Calculated properties

When NaCl2 (C2/m) is calculated with DFT (r2SCAN), the volume is 25 Å³/atom. When Cs2NiFeO4 (P-1) is calculated with r²SCAN+U, the magnetic moment per atom is 0.0 μB per atom. We ran DFT (r2SCAN) on Mg2SiS4 (Pnma) and found that its calculated density is 2.05 g/cm^3, its energy relative to competing phases is 81 meV/atom and its cohesive energy E_c is 4.09 eV per atom. We ran DFT (PBE) on rhombohedral TaHfC2 (R-3m) and found that its calculated density is 13.47 g/cm^3, its energy relative to competing phases is -41 meV/atom, its cohesive energy E_c is 8.37 eV per atom and its DOS at the Fermi level is 0.29 per eV per atom. Experimentally, Ta0.5Hf0.5C (alloy, rock salt, Fm-3m) has a density of 13.6 g/cm³ (X-ray diffraction). When monoclinic bromine chloride (C2/m) is calculated with r²SCAN+rVV10, the volume is 33 Å³/atom. When PBr3Cl14 (R3) is calculated with r²SCAN+D4, the formation enthalpy is -0.4 eV per atom. When Ag3Mo2F20 (P4/m) is calculated with r²SCAN+U, the formation enthalpy is -1.9 eV per atom. When orthorhombic TiCr2AsO8 (Imm2) is calculated with DFT (r2SCAN), the volume is 10 Å³/atom. We ran r²SCAN+rVV10 on monoclinic VNaCs2I6 (C2/m) and found that its formation enthalpy is -1.3 eV per atom. We ran BEEF-vdW on trigonal YCaLiF6 (P3) (compare: mixture) and found that its E_f (BEEF-vdW) is -3.908 eV per atom, its BEEF-vdW ensemble standard deviation of the formation energy is 0.278 eV per atom, its spread in the energy relative to the mixture of competing phases is 31 meV/atom and its fraction of ensemble samples in which its formation from the competing phases is energetically favourable is 3 %. When Rb2MnTe2 (Ibam) is calculated with r²SCAN+rVV10, the volume is 39 Å³/atom. Measurements on it find a volume of 39.08 Å³/atom (diffraction). When NaBeCl3 (C2/m) is calculated with r²SCAN0, the theoretical band-gap energy is 8.1 eV. We ran DFT (r2SCAN) on tetragonal Pd2EuAs2 (I4/mmm) and found that its volume is 19 Å³/atom. We ran DFT (r2SCAN) on orthorhombic PtTi (Cmcm) (no spin) and found that its rigidity modulus is 66 GPa and its Young's modulus (Y) is 176 GPa. We ran PBE+U on BaSrCo2O5 (P4/mbm) and found that its magnetic moment per atom is 0.0 μB per atom. We ran DFT (PBE) on triclinic Cu5LuS4 (P-1) (no spin) and found that its volume is 17 Å³/atom. We ran hybrid DFT (HSE06) on ThSiO4 (I41/a) and found that its theoretical band-gap energy is 6.8 eV. When tetragonal potassium hexabromoiridate(IV) (I4/m) is calculated with r²SCAN+rVV10, the formation enthalpy is -1.1 eV per atom. We ran DFT (r2SCAN) on tetragonal In8IrSc2 (P4/mmm) and found that its magnetic moment per atom is 0.0 μB per atom. We ran DFT (r2SCAN) on CsCoH3 (P63/mmc) and found that its volume is 15 Å³/atom. When tetragonal magnesium indium telluride (I-4) is calculated with DFT (PBE), the calculated density is 4.91 g/cm^3 and the cohesive energy E_c is 2.75 eV per atom. As measured, MgIn2Te4 (β-Cu2HgI4 type, I-42m) has a density of 5.39 g/cm³. When Ti5Be2B4 (Immm) is calculated with DFT (r2SCAN), the formation enthalpy is -0.4 eV per atom. We ran r²SCAN+rVV10 on rhombohedral FeAgSe2 (R3m) and found that its volume is 24 Å³/atom. When hexagonal V2Zr (P63/mmc) (no spin) is calculated with DFT (r2SCAN), the calculated density is 6.51 g/cm^3, the cohesive energy E_c is 4.95 eV per atom and the DOS at the Fermi level is 1.67 per eV per atom. In experiments on V2Zr (Fd-3m), the density is 6.4 g/cm³.